First-principles data

formula; symmetry; system; lab value; method; V/N [Å3/atom]
Ga2AlSbN2As2; P3m1; -; -; DFT-PBE; 18
CoNi7Ge4Si4; Pm; -2% isotropic strain within the (010) plane; -; DFT-PBEsol; 12
3C-SiC; -; uniaxial strain ∥ [110]: -3%; unstrained SiC (F-43m): volume = 10.35 Å³/atom (diffraction); GFN1-xTB (tight binding); 11
HgZn2O3; R3; +2.4% isotropic strain within the (0001) plane; -; SevenNet-0+D3(BJ) (machine-learned potential); 14